thortveitite-type Y2Si2O7 / PET-OMAD-S (machine-learned potential) / arithmetic mean of the Voigt and Reuss shear moduli 59.33 GPa / modulus of elasticity (Hill average) 156.0 GPa / ω_max(Γ) of the simulation cell 1053 1/cm / Poisson's ratio νH in the Hill approximation 0.315 / vL (polycrystal) 7.381 km s⁻¹ / isotropic aggregate VS 3.836 km s⁻¹ [observed: shear modulus = 65 GPa, Young's modulus = 170 GPa, Poisson's ratio = 0.32]
ScInAl2N4 in R-3m / r2SCAN+rVV10 / harmonic average of the effective mass of holes over crystal directions 0.694 m₀
ThNF in R-3m, #166, +2.25% (0001) biaxial strain / DD-RSH-CAM / calculated min. direct gap 4.256 eV [observed: unstrained ThNF (R-3m): band gap = 3.0 eV (approximate experimental value)]
strontium calcium gallium arsenide (Sr5CaGa4As8) in C2, #5 / HSE / mean atomic volume 26.6 Å3/atom
anti-CdI2-type Ti2O, sheared by +3% between the [11-20] and [1-100] axes / rVV10 / DOS within ~0.2 eV of EF 0.360 states/eV per atom / mean Fermi speed 3.747 10⁵ m/s / E_strain 4.067 meV atom⁻¹ / shear component of the stress tensor 3.469 GPa
SrO2 in Cmcm / DFT-LDA (remark: without LO-TO splitting) / highest Γ-point phonon frequency 931 1/cm [observed: SrO2 (I4/mmm): highest zone-centre phonon = 865 cm⁻¹ (powder, Raman)]
potassium calcium scandium fluoride (KCaScF6) in P-6, #174 / DFT-LDA / calculated band gap 6.33 eV
zirconium niobium carbide (ZrNb2C2) in Immm, #71 / HSE (remark: without LO-TO splitting) / highest Γ-point phonon frequency 637 1/cm
Ti2WNi in Fm-3m / GGA-PBEsol / Debye temperature (elastic) 400.4 K
cubic K2CsSb, -1% (001) biaxial strain / GGA-PBEsol / mean atomic volume 38.5 Å3/atom
AgCu4 in I4/m / SCAN+rVV10 / DOS within ~0.2 eV of EF 0.282 states/eV per atom
cesium mercury indium iodide (CsHgInI6) in P312, #149 / r²SCAN / lowest Γ-point phonon frequency excluding acoustic modes (imaginary reported as negative) 22.77 1/cm / average ε∞ 3.821 / long-wavelength refractive index n∞ averaged over polarisation directions 1.955
SiN2 in Pa-3, #205, uniaxial strain ∥ [111]: +2% / GFN1-xTB (tight binding) / E_strain 5.880 meV atom⁻¹ / uniaxial stress (tension positive) 12.14 GPa
Ga4AsBi3 in P-43m / r²SCAN / DOS within ~0.2 eV of EF 0.048 states/eV per atom
ordered Sn0.25Si0.25Ge0.5 in R3m, #160 / GGA-PBEsol / lattice parameter a 4.115 Å / cell parameter along the c axis 20.25 Å / density ρ 4.902 g/cm3 / avg. NN distance rNN 2.458 Å / distance from tin to the closest atom in its first coordination shell 2.576 Å / distance from tin to the furthest atom in its first coordination sphere 2.645 Å
Ta-Mo compound Ta3Mo2 in R-3m, #166 / HISS / lowest Γ-point phonon frequency excluding acoustic modes (imaginary reported as negative) 140.7 1/cm